Simulation summary

Rb₂AgBr₇ (space group #139) by DFT (LDA) (remark: doubtful: the gap is so narrow that the bands may be crossed or inverted) -> calculated band gap 0.1 eV
Cs₄Au₂AsP (space group #38) by DD-RSH-CAM -> calculated minimum direct band gap 1.811 eV
Rh3Al4 (space group R-3m) by MS-PBEl -> ΔEf -1.0 eV atom⁻¹
W₅Co (space group #65) by DFT-PBEsol -> first-shell Co bond distance (max.) 2.689 angstrom
Hf₄CoNi₃Si₄ (space group #6) by TPSS -> calculated band gap 0.0 eV
SnPt₂SSe₅ (space group #156) by HSE06+D3 -> calculated minimum direct band gap 1.403 eV
Ta₃Cu₅ (space group #123), ε_biax = +1.6% in the (001) plane by DFT-r2SCAN -> volume per atom 14 Å³ per atom
Ta₇Zn₆ (space group #166) by PET-OMAD-S (machine-learned potential) -> ΔEf -0.1 eV atom⁻¹
NbAuAl (space group #194) by SCAN -> volume per atom 16 Å³ per atom
MgPb₃Sn₂Se₆ (space group #156), -2% [112̄0] uniaxial strain by SevenNet-l3i5 (machine-learned potential) -> strain energy 1.535 meV atom⁻¹, uniaxial stress σ (positive in tension) -0.884 GPa
Pb₅CdSe₆ (space group #164), pressurized to 2 GPa by DFT-HSE06 -> calculated band gap 0.8 eV
Mo₃S₄Se₂ (space group #156) by DFT (LDA) (remark: doubtful: it includes the strain energy of another functional's geometry) -> ΔEf -1.0 eV atom⁻¹
La₄PdAg₃ (space group #25), ε_biax = +1.5% in the (001) plane by SevenNet-l3i5 (machine-learned potential) -> volume per atom 28 Å³ per atom
WTiSi₂ (space group #31), ε_biax = -3.6% in the (010) plane by DFT (LDA) -> volume per atom 14 Å³ per atom
SrCa₃O₄ (space group #221) by rigid-ion Morse (force field) -> G_VRH 57.30 GPa, Young's modulus E in the Hill approximation 145.3 GPa, elastic tensor component C11 232.7 GPa, elastic tensor component C12 39.90 GPa, elastic tensor component C44 39.89 GPa, Poisson's ratio from the Hill-averaged bulk and shear moduli 0.268
LiC2S2 (space group C2/m) by MACE-MPA-0 (machine-learned potential) (remark: doubtful: it relaxed to a cell whose proportions differ from the given one's by over 8%) -> lowest optical phonon frequency at Γ (imaginary shown as negative) 48.68 cm^-1
ZrCrPt₆ (space group #123) by SevenNet-l3i5 (machine-learned potential) -> bulk modulus B0 215 GPa
CuAl₆ (space group #139), ε_biax = -0.75% in the (001) plane by EAM (force field) -> strain energy 0.650 meV atom⁻¹, average in-plane stress (tensile positive) -0.926 GPa
In₅N₂As₂Sb (space group #160), -1% [0001] uniaxial strain by SOGGA -> volume per atom 23 Å³ per atom
Ca₄Co₃Ir₃Pb₂ (space group #166), ε_biax = +2% in the (0001) plane by DFT-PBEsol -> net magnetic moment μ 0.3 μB per atom
Ti3C2Si (space group P63/mmc) by DFT-HSE06 -> volume per atom 12 Å³ per atom [measured: volume = 11.89 Å³/atom (diffraction)]
Pb₂FeBiO₆ (space group #225) by AM05 -> density of electronic states g(E) within roughly 0.2 eV on either side of the Fermi level 0.216 states/eV per atom, electron spin polarization in an energy window around EF -83.04 %, maximum spin magnetic moment on a single atom 2.353 μ_B
VPt5Ag2 (space group I4/mmm) by PET-OMat-S (machine-learned potential) (remark: without LO-TO splitting) -> ω_max(Γ) 198 cm^-1
Xe (space group #229) by rVV10 -> volume per atom 56 Å³ per atom
SbBSe (space group #166) by DFT-HSE06 (remark: doubtful: it includes the strain energy of another functional's geometry) -> ΔEf 0.5 eV atom⁻¹
PuSe2 (space group P4/nmm), +0.5% biaxial strain in the (001) plane by PBEsol+SOC -> net magnetic moment μ 1.5 μB per atom
Zr₂Nb₂Ge₃ (space group #12) by BEEF-vdW -> density of electronic states g(E) within roughly 0.2 eV on either side of the Fermi level 0.443 states/eV per atom
Mg₂SrUO₆ (space group #148) by PBEsol+U+D4 -> G_VRH 55.47 GPa, Young's modulus E in the Hill approximation 145.2 GPa, elastic tensor component C11 204.9 GPa, elastic tensor component C12 83.72 GPa, elastic tensor component C13 81.35 GPa
RaMgSbH (space group #156) by DFT-PBEsol -> ΔEf -0.7 eV atom⁻¹
LiGaGeO₄ (space group #82) by DFT-PBEsol -> volumetric mass density 4.062 g/cm³, average distance from each atom to its closest neighbor 1.813 angstrom, a-axis lattice constant 4.538 angstrom, lattice constant c 8.469 angstrom, average of the 4 shortest interatomic distances from the Li site 2.005 angstrom
Zr₃Co₂Ga₃ (space group #189), +2.25% [11̄00]/[0001] shear strain by DFT-PBEsol -> density of electronic states g(E) within roughly 0.2 eV on either side of the Fermi level 0.571 states/eV per atom, strain energy 2.349 meV atom⁻¹, shear stress 2.036 GPa
CoPd₄Ni₂Cu (space group #99), ε_biax = +2% in the (001) plane by DFT-PBEsol -> lattice strain perpendicular to the (001) planes -2.864 %